DFT results

* MgMnRu4Ga2 [P4/mmm, No. 123], P4/mmm order with 33% unlike pairs: GGA-PBEsol mean density of states in a window of roughly ±0.4 eV centred on E_F 0.882 states/eV per atom, spin polarisation in the vicinity of the Fermi level 16.52 %, maximum atom-resolved spin moment 2.552 μB, energy measured from that of the P4/mmm ordering with an unlike-pair fraction of 100% 44.35 meV/atom
* Rh7Ni5 [Pmm2, No. 25]: GGA-PBEsol mean density of states in a window of roughly ±0.4 eV centred on E_F 1.618 states/eV per atom, spin polarisation in the vicinity of the Fermi level -11.11 %, maximum atom-resolved spin moment 0.667 μB
* MgTi2O4 [Fd-3m, No. 227], -3.6% biaxial strain in the (111) plane: r²SCAN mean density of states in a window of roughly ±0.4 eV centred on E_F 0.576 states/eV per atom, strain-induced change in total energy 25.02 meV/atom, direction-averaged in-plane stress σ_ip (positive for tension) -10.12 GPa
* Sc8Ru6CoRh [Cmmm, No. 65], +4.5% uniaxial strain along [010], other dimensions held: GGA-PBEsol mean density of states in a window of roughly ±0.4 eV centred on E_F 0.847 states/eV per atom, strain-induced change in total energy 23.70 meV/atom, σ (uniaxial, tension positive) 10.15 GPa
* Ge2Sn7C3 [Cm]: optB88-vdW mean density of states in a window of roughly ±0.4 eV centred on E_F 0.309 states/eV per atom
* Al2Ni [Pnma, No. 62]: GGA-PBEsol mean density of states in a window of roughly ±0.4 eV centred on E_F 0.259 states/eV per atom
* PbSi7C3Ge5 [R3m, No. 160], at 4 GPa: OFR2 mean density of states in a window of roughly ±0.4 eV centred on E_F 0.113 states/eV per atom
* BiTe [P63/mmc, No. 194]: MS1 mean density of states in a window of roughly ±0.4 eV centred on E_F 0.579 states/eV per atom, energy difference ΔE vs. the rock salt (B1) structure 60.93 meV/atom
* NiSb2O6 [Cmmm, No. 65]: r²SCAN mean density of states in a window of roughly ±0.4 eV centred on E_F 0.109 states/eV per atom, spin polarisation in the vicinity of the Fermi level -56.37 %, maximum atom-resolved spin moment 1.689 μB [measured: NiSb2O6 (P42/mnm): ordered moment 1.6 μB (for Ni, 1.5 K, neutron powder diffraction)]
* Pt3ZrTeSe7 [P3m1, No. 156]: MS1 mean density of states in a window of roughly ±0.4 eV centred on E_F 0.208 states/eV per atom
* CoIn2 [Fddd, No. 70]: HISS mean density of states in a window of roughly ±0.4 eV centred on E_F 0.385 states/eV per atom
* GeSb [Pmna, No. 53]: HSE mean density of states in a window of roughly ±0.4 eV centred on E_F 0.379 states/eV per atom
* PuPt3 [P4/mmm]: GGA-PBEsol (remark: not the ground state) mean density of states in a window of roughly ±0.4 eV centred on E_F 2.165 states/eV per atom, maximum atom-resolved spin moment 4.323 μB
* TiMoSeTe3 [P-6m2, No. 187], on the lattice of NbMoSeTe3: DFT-LDA mean density of states in a window of roughly ±0.4 eV centred on E_F 0.518 states/eV per atom
* Hf2RuPt [Pmmm]: GGA-PBEsol (remark: doubtful: it relaxed to a cell whose proportions differ from the given one's by over 8%) mean density of states in a window of roughly ±0.4 eV centred on E_F 0.750 states/eV per atom
* Ag2CuSbSe4 [Pmm2, No. 25]: MS-PBEl mean density of states in a window of roughly ±0.4 eV centred on E_F 0.538 states/eV per atom